{"formula": "Au", "sg": "Fm-3m", "xc": "DFT-LDA", "V/N [Å³ per atom]": 17, "expt.": "volume 16.88 Å³/atom (293 K, diffraction)"}
{"formula": "AlTlLi2", "sg": "Fm-3m", "xc": "GGA-PBEsol", "V/N [Å³ per atom]": 17}
{"formula": "Mg4SSe3", "sg": "P3m1", "xc": "GGA-PBEsol", "V/N [Å³ per atom]": 25}
{"formula": "Al2Ga3InN6", "sg": "Cm", "xc": "MACE-MPA-0 (machine-learned potential)", "V/N [Å³ per atom]": 12}
{"formula": "WVS2Te2", "sg": "P3m1", "case": "+4.5% biaxial strain in the (0001) plane", "xc": "PBE+D3(BJ)", "V/N [Å³ per atom]": 22}
{"formula": "Sr2BiTaO6", "sg": "P4/mmm", "xc": "GGA-PBE", "V/N [Å³ per atom]": 16}
{"formula": "CdPbSSe", "sg": "P4/mmm", "xc": "GGA-PBEsol", "V/N [Å³ per atom]": 24}
{"formula": "TiPbO2Se", "sg": "P4mm", "xc": "AM05", "V/N [Å³ per atom]": 18}